DFT results

Q: What does optB88-vdW give for cubic zirconium(IV) oxide (Fm-3m)?
A: The theoretical direct band gap is 3.696 eV.
Experimentally, ZrO2 (monoclinic, P21/c) has a smallest direct gap of 5.3 eV (electron energy loss spectroscopy).